Computed values

| Crystal | Symmetry | System | Theory | Remark | Result | measured |
|---|---|---|---|---|---|---|
| TaCr₃CN₃ | P3m1, no. 156 | uniaxial [0001] strain of +1.6%, laterally clamped | DFT-LDA | - | density of states within about 0.2 eV of the Fermi energy 0.427 states/eV per atom | - |
| bismuth nickelate | R3c, no. 161 | - | PET-OMAD-S (machine-learned potential) | - | softest optical mode frequency at q = 0 (negative if unstable) 95.01 cm-1 | - |
| BaPbTi2O6 | I4mm | -1% biaxial strain in the (110) plane | DFT (PBEsol) | doubtful: it relaxed to a cell whose proportions differ from the given one's by over 8% | cell volume per atom 12.6 A^3/atom | - |
| Mn₄SeTe₃ | P4mm, no. 99 | - | rev-vdW-DF2 | - | length of lattice vector a 4.063 Å; unit cell dimension c 12.05 Å; crystal density 5.686 g/cm3; average nearest-neighbor distance ⟨d_NN⟩ 2.587 Å | - |
| InNbS4 | Cmmm | at 6 GPa | rSCAN | - | calculated band gap 0.00 eV | - |
| Ga₄Se₃Te₃ | - | two-dimensional structure | DFT (PBE) | - | orientationally averaged effective hole mass (harmonic average) 0.184 m₀ | - |
| Zr₃As | P6₃/mmc, no. 194 | - | PET-OMAD-S (machine-learned potential) | - | formation energy per atom -0.49 eV/atom | - |
| La2Sn | P63/mmc | - | DFT (PBE) | without LO-TO splitting | highest Γ-point phonon frequency 128 cm-1 | - |
| ReAl6 | Cmcm | +2.4% uniaxial strain along [100] | DFT (PBEsol) | - | density of states within about 0.4 eV of the Fermi energy 0.245 states/eV per atom | - |
| C15 NbCr2 | Fd-3m | -1.2% biaxial strain in the (001) plane | DFT (PBEsol) | - | cell volume per atom 13.4 A^3/atom | unstrained NbCr2 (Fd-3m): volume 14.13 Å³/atom (diffraction) |
| K₄Cl₃Br | R3̄m, no. 166 | +2% isotropic strain within the (0001) plane | DFT (PBEsol) | - | cell volume per atom 32.1 A^3/atom | - |
| MoNb | Cmmm, no. 65 | - | MACE-MPA-0 (machine-learned potential) | - | θ_D from elastic constants 373.3 K | Nb0.5Mo0.5 (alloy, bcc, Im-3m): Debye temperature 380 K (calorimetric) |
| Al₂Ga₂N₃Sb | Pm, no. 6 | constrained to the Ga₂Al₂N₃As lattice | DFT (PBEsol) | - | calculated band gap 0.00 eV | - |
| strontia | P4/nmm, no. 129 | - | DFT-LDA | - | softest optical mode frequency at q = 0 (negative if unstable) 134.6 cm-1 | - |
| Ta₂NiLi₂O₇ | Cmcm, no. 63 | - | PBE+U | - | cell volume per atom 11.4 A^3/atom | - |
| VMgPBr | P4/mmm, no. 123 | - | DFT (r2SCAN) | doubtful | density of states within about 0.4 eV of the Fermi energy 0.382 states/eV per atom | - |